How well do first-principles methods describe CaMnGe2O6 (C2/c)?

### Band gap
| source | value | notes |
|---|---|---|
| lab | 3.44 eV | powder, diffuse reflectance |
| r²SCAN+U | 1.96 eV | calculated |
| hybrid DFT (HSE06) | 2.91 eV | calculated |
| r²SCAN+U+rVV10 | 1.85 eV | calculated |
| DFT (r2SCAN) | 1.31 eV | calculated |